Simulation summary

Sn substituting for Ir (next to 3 Ir and 7 Si) in Ir4Si5 [P21/m] (1 in 16) was studied in r²SCAN, where its N(E) within ~0.4 eV of E$_{F}$ equals 0.179 states/eV per atom. Within LDA, a neutral native Si interstitial ($\mathrm{Si_{i}}$) in trigonal In$_{3}$NiSi$_{2}$Y$_{3}$ [P31m] (periodic cell with 27 atoms) is found to have a N(E) within ~0.4 eV of E$_{F}$ of 0.482 states/eV per atom. Within r²SCAN+SOC, Zr substituting for Ca (ZrCa) in tetragonal CaGe$_{2}$MgNi [I$\bar{4}$m2] (substituted fraction x = 1/5) is found to have a N(E) within ~0.4 eV of E$_{F}$ of 0.326 states/eV per atom. Gd substituting for Pa in PaO2 [Fm-3m] (1 in 8) was studied in PBEsol+SOC, where its N(E) within ~0.4 eV of E$_{F}$ equals 0.820 states/eV per atom, its M$_{tot}$ per cell equals 5.95 μ_B, its max. atomic spin moment m$_{s}$ equals 6.639 μ_B and its largest absolute orbital contribution to an atom's magnetic moment equals 0.146 μ_B. rhombohedral Ag$_{3}$Cu$_{4}$ [R3] was studied in HISS, where its N(E) within ~0.4 eV of E$_{F}$ equals 0.218 states/eV per atom. Within r²SCAN+rVV10, Ti substituting for Ga (TiGa) in D03 Fe$_{3}$Ga [Fm$\bar{3}$m] (substituted fraction x = 1/8) (remark: doubtful) is found to have a N(E) within ~0.4 eV of E$_{F}$ of 0.675 states/eV per atom, a spin polarisation in the vicinity of the Fermi level of -48.50 %, a M$_{tot}$ per cell of 59.66 μ_B and a max. atomic spin moment m$_{s}$ of 2.738 μ_B. Within vdW-DF-cx, 6R-TaSe2 [R3m] is found to have a N(E) within ~0.4 eV of E$_{F}$ of 0.557 states/eV per atom. Co substituting for Pt (site 2 of 3) in PtNiAl3 [P3m1] (1 in 12) was studied in HISS, where its N(E) within ~0.4 eV of E$_{F}$ equals 0.178 states/eV per atom. Within PBEsol, O substituting for N (ON) (site 5 of 6) in trigonal HfMo$_{2}$N$_{6}$Nb$_{3}$ [P3m1] (16.7% O doping) is found to have a N(E) within ~0.4 eV of E$_{F}$ of 0.407 states/eV per atom. In substituting for Sb in Hf5ZnSb3 [P63/mcm] (8.33% In) was studied in r²SCAN, where its N(E) within ~0.4 eV of E$_{F}$ equals 0.448 states/eV per atom. A neutral Se vacancy (site 7 of 8) in Ti2NbMoSe8 [Cm] (24-atom cell) was studied in r²SCAN+rVV10 (remark: doubtful: the cells may be in different spin or electronic states, so their differences needn't come from the stated change), where its N(E) within ~0.4 eV of E$_{F}$ equals 0.458 states/eV per atom and its max. atomic spin moment m$_{s}$ equals 0.449 μ_B. Se substituting for O (SeO) in rhombohedral OZr$_{3}$ [R$\bar{3}$c] (substituted fraction x = 1/8) was studied in HSE06, where its N(E) within ~0.4 eV of E$_{F}$ equals 0.399 states/eV per atom. Ti substituting for Mn (TiMn) in cubic AlFe$_{2}$Mn [Fm$\bar{3}$m] (substituted fraction x = 1/8) was studied in PBEsol (remark: not the ground state), where its N(E) within ~0.4 eV of E$_{F}$ equals 0.993 states/eV per atom, its spin polarisation in the vicinity of the Fermi level equals 58.34 %, its M$_{tot}$ per cell equals 13.48 μ_B and its max. atomic spin moment m$_{s}$ equals 2.174 μ_B. Within r²SCAN, a neutral Li vacancy (VLi) in monoclinic F$_{6}$HHgLi$_{2}$ [C2/m] (periodic cell with 30 atoms) is found to have a N(E) within ~0.4 eV of E$_{F}$ of 0.239 states/eV per atom. tetragonal InSr$_{2}$Zn$_{7}$ [P$\bar{4}$m2] was studied in r²SCAN+D4, where its N(E) within ~0.4 eV of E$_{F}$ equals 0.444 states/eV per atom. Within BEEF-vdW, orthorhombic GeRu$_{2}$ [Pnma] is found to have a N(E) within ~0.4 eV of E$_{F}$ of 0.942 states/eV per atom. MgY4Ag5 [P4/mmm] was studied in r²SCAN+D3(BJ)-ATM, where its N(E) within ~0.4 eV of E$_{F}$ equals 0.646 states/eV per atom. Within LDA, Bi substituting for Ge (BiGe) (site 2 of 9) in monoclinic ordered Sn$_{0.125}$Ge$_{0.5625}$Si$_{0.3125}$ [Cm] (substituted fraction x = 1/27) is found to have a N(E) within ~0.4 eV of E$_{F}$ of 0.158 states/eV per atom. Cd substituting for Sn (10-fold site) in Pt2Sn3 [P63/mmc] (4.17% Cd) was studied in HSE06, where its N(E) within ~0.4 eV of E$_{F}$ equals 0.266 states/eV per atom. cubic Ga$_{4}$ScZr [F$\bar{4}$3m] was studied in HSEsol, where its N(E) within ~0.4 eV of E$_{F}$ equals 0.325 states/eV per atom. Within MS-PBEl, tetragonal Al$_{4}$HfTi$_{2}$ [I4/mmm] is found to have a N(E) within ~0.4 eV of E$_{F}$ of 0.692 states/eV per atom. Within BEEF-vdW, Re substituting for Mn in TiMnAl2 [P4/mmm] (1 in 8) is found to have a N(E) within ~0.4 eV of E$_{F}$ of 0.750 states/eV per atom, a spin polarisation in the vicinity of the Fermi level of -16.62 %, a M$_{tot}$ per cell of 18.99 μ_B and a max. atomic spin moment m$_{s}$ of 2.498 μ_B. Within PBEsol, B substituting for C (BC) (next to 1 Mo and 1 W) in monoclinic C$_{3}$La$_{2}$MoW [Cm] (16.7% B doping) is found to have a N(E) within ~0.4 eV of E$_{F}$ of 0.528 states/eV per atom. Experimentally, Cu4O3 (I41/amd) has an ordered moment of 0.46 μB (single crystal, for Cu, single-crystal neutron diffraction). Within EV93, tetragonal Cu$_{4}$O$_{3}$ [I4$_{1}$/amd] is found to have a N(E) within ~0.4 eV of E$_{F}$ of 0.384 states/eV per atom, a spin polarisation in the vicinity of the Fermi level of 11.07 % and a max. atomic spin moment m$_{s}$ of 0.381 μ_B. Neutral antisite Ti on the W sublattice (TiW) in tetragonal Al$_{2}$Ti$_{3}$W [P4/mmm] (periodic cell with 24 atoms) was studied in r²SCAN+D3(BJ)-ATM, where its N(E) within ~0.4 eV of E$_{F}$ equals 0.736 states/eV per atom. Within LDA+SOC, D022 VPd3 [I4/mmm] is found to have a N(E) within ~0.4 eV of E$_{F}$ of 0.989 states/eV per atom and a max. atomic spin moment m$_{s}$ of 0.035 μ_B. Within r²SCAN, a neutral N vacancy (site 1 of 2) in Hf2Nb2CN2 [Imm2] (35-atom cell) is found to have a N(E) within ~0.4 eV of E$_{F}$ of 0.396 states/eV per atom. Within r²SCAN+rVV10, Pd substituting for Co (PdCo) (site 2 of 2) in orthorhombic Co$_{2}$Cu$_{2}$NiRu$_{3}$ [C222] (substituted fraction x = 1/8) is found to have a N(E) within ~0.4 eV of E$_{F}$ of 1.014 states/eV per atom, a spin polarisation in the vicinity of the Fermi level of -17.15 %, a M$_{tot}$ per cell of 23.18 μ_B and a max. atomic spin moment m$_{s}$ of 1.954 μ_B. Nb substituting for Zr ($\mathrm{Nb_{Zr}}$) in rhombohedral V$_{3}$WZr$_{2}$ [R$\bar{3}$m] (25% Nb doping) was studied in rev-vdW-DF2, where its N(E) within ~0.4 eV of E$_{F}$ equals 1.318 states/eV per atom. Within r²SCAN, neutral antisite Sc on the Ga sublattice (ScGa) (site 1 of 2) in tetragonal AuGa$_{3}$Sc$_{4}$ [P4/mmm] (periodic cell with 32 atoms) is found to have a N(E) within ~0.4 eV of E$_{F}$ of 0.727 states/eV per atom. hexagonal Ga$_{2}$LaNi$_{4}$Zr [P$\bar{6}$m2] was studied in mBEEF, where its N(E) within ~0.4 eV of E$_{F}$ equals 0.655 states/eV per atom. trigonal CNb$_{2}$Se$_{2}$ [P$\bar{3}$m1] was studied in r²SCAN+SOC, where its N(E) within ~0.4 eV of E$_{F}$ equals 0.249 states/eV per atom.